Calculated properties

Q: What does DFT-HSE06 give for NdInO3 perovskite (remark: 4f levels left out)?
A: The calculated electronic band gap is 4.24 eV.
Measurements on NdInO3 (Pnma) find an optical gap of 4.13 eV (powder, diffuse reflectance).

Q: What does DFT-PBEsol give for orthorhombic HfTi2N2 (Immm)?
A: The D_calc is 8.31 g/cm3, the signed distance to the hull of all other phases (positive above) is -23 meV/atom and the electronic DOS g(EF) is 0.40 per eV per atom.

Task: estimate the HSE06, as a correction to r2SCAN+rVV10 result for monoclinic MnGaF5(1 1 -2) surface (C2/c).
Answer: ionization energy (HSE06) 7.98 eV and depth of the HSE06 conduction band edge below the vacuum level at the most stable surface 3.14 eV

Task: estimate the r2SCAN+U result for rhombohedral CaTiMo(AsO4)3(11-20) surface (R3c).
Answer: surface formation energy 0.56 J m⁻²